{"compound": "Y3Ga5O12", "space_group": "Ia-3d", "measured": "a = 12.273 Å", "method": "PBE0", "length of lattice vector a [angstrom]": 12.274}
{"compound": "hexagonal close-packed Zn", "measured": "longitudinal speed of sound = 4.21 km/s (polycrystal, 295 K), transverse speed of sound = 2440 m/s (rolled), Debye temperature = 310 K (hexagonal)", "method": "PBE", "P-wave velocity [km/s]": 4.04, "shear-wave speed [km/s]": 2.30, "Θ_D [K]": 298}
{"compound": "NaSb", "space_group": "P21/c", "measured": "a = 6.8, b = 6.34, c = 12.48 Å (experimental cell quoted from Crystal Structures 1, on the paper's own axes)", "method": "BLYP", "length of lattice vector a [angstrom]": 6.967, "b [angstrom]": 6.475, "cell parameter along the c axis [angstrom]": 12.971, "β [degrees]": 117.58}
{"compound": "TiN", "measured": "volume = 9.51 Å³/atom (diffraction)", "method": "PET-MAD (a learned potential that was trained on r2SCAN), at its own relaxed structure and not DFT's", "average volume per atom [Å^3/atom]": 10}
{"compound": "Lu₅In₃", "space_group": "P6₃/mcm", "method": "SCAN", "average volume per atom [Å^3/atom]": 26}
{"compound": "Cu2ZnSnSe4", "space_group": "I-42m", "measured": "Cu2ZnSnSe4 (kesterite, I-4): band gap = 1.05 eV (direct, at zone centre, diffuse reflectance and transmission)", "method": "PBE", "computed energy gap [eV]": 0.0}
{"compound": "pyrite-type ZnS₂", "measured": "band gap = 2.7 eV", "method": "HSEsol", "computed energy gap [eV]": 2.4}
{"compound": "Pb₇O₄(BO₃)Br₃", "space_group": "C2/c", "method": "AM05", "length of lattice vector a [angstrom]": 16.567, "b [angstrom]": 8.947, "cell parameter along the c axis [angstrom]": 21.673, "β [degrees]": 97.91}
{"compound": "ulexite (NaCaB₅O₆(OH)₆·5H₂O)", "method": "PBEsol", "bulk modulus B [GPa]": 43}
{"compound": "half-Heusler LaPdBi", "method": "r2SCAN+rVV10, corrected for spin-orbit coupling", "formation energy from the elements [eV per atom]": -1.1}
{"compound": "tetragonal BiOBr", "measured": "a = 3.916, c = 8.077 Å (PbFCl type)", "method": "PBEsol", "length of lattice vector a [angstrom]": 3.907, "cell parameter along the c axis [angstrom]": 8.298}
{"compound": "HoIr", "space_group": "Pm3̄m", "measured": "formation enthalpy = -161 kJ/mol (298 K, high temperature calorimetry)", "method": "PBE", "formation energy from the elements [eV per atom]": -0.8}